compound & symmetry & system & theory & cell volume per atom [Å³ per atom] & observed \\
\hline
cubic MgZrIrGa & F-43m, #216 & - & SG4 & 16.2 & - \\
MoNi4 & I4/m & - & BEEF-vdW & 11.8 & volume = 11.66 Å³/atom (diffraction) \\
CaSn2O5 & C2/c & - & r²SCAN & 14.0 & - \\
wurtz-kesterite Ag2ZnSiS4 & - & biaxial ε∥ = +3%, (010) plane & r2SCAN+D3(BJ)-ATM & 21.1 & - \\
tetragonal MgZn2O3 & I-4m2, #119 & biaxial ε∥ = -2%, (001) plane & rigid-ion Morse (force field) & 11.7 & - \\
trigonal SrCuO6I & P312, #149 & uniaxially strained by +0.75% along [1-100] & HISS & 13.3 & - \\
CuSn2Sb & R-3m & - & LDA & 22.7 & - \\
tetragonal Cs4TlCl5 & I4, #79 & uniaxially strained by +1.2% along [100] & LDA & 37.1 & - \\
triclinic TiGeSn2S4Se4 & P1, #1 & - & LDA & 21.7 & - \\
KNaS & P63/mmc & - & MACE-MPA-0 (machine-learned potential) & 26.4 & - \\
monoclinic Pd4AuSn & C2/m, #12 & uniaxially strained by -1.5% along [001] & SevenNet-0 (machine-learned potential) & 16.7 & - \\
trigonal NaRhS2 & P-3m1, #164 & uniaxially strained by -1% along [11-20] & r2SCAN+D3(BJ)-ATM & 17.4 & - \\
K2H2S & C2/c & - & PET-MAD-S 1.6 (machine-learned potential) & 20.8 & - \\
Cs2SrCdCl6 & Fm-3m & -0.8% biaxial strain in the (110) plane & HSE & 32.7 & - \\
hexagonal LaYO3 (lanthanum yttrium oxide) & P-6m2, #187 & - & GGA-PBEsol & 20.2 & - \\
orthorhombic In5N2PSb2 & Imm2, #44 & - & HSE & 23.8 & - \\
D03-ordered triiron aluminide & - & - & SevenNet-0 (machine-learned potential) & 11.8 & - \\
orthorhombic ZrNbN2 & Pmma, #51 & - & GGA-PBEsol & 11.1 & - \\
trigonal Cd5HgZn2S8 & P3m1, #156 & - & Stillinger-Weber (force field) & 23.5 & - \\
YLuNi2Sb2 & P-4m2 & 2 + 2 superlattice & r²SCAN & 20.6 & - \\
monoclinic Sc3Se2S2 & C2/m, #12 & biaxial ε∥ = +1%, (001) plane & r²SCAN & 21.6 & - \\
tetragonal CsBaAs & P4/nmm, #129 & - & GGA-PBEsol & 44.2 & - \\
Hg4SSe2Te & P3m1 & - & PET-OMat-S (machine-learned potential) & 31.4 & - \\
orthorhombic TaVPt2 & Fmmm, #69 & - & r²SCAN & 15.1 & - \\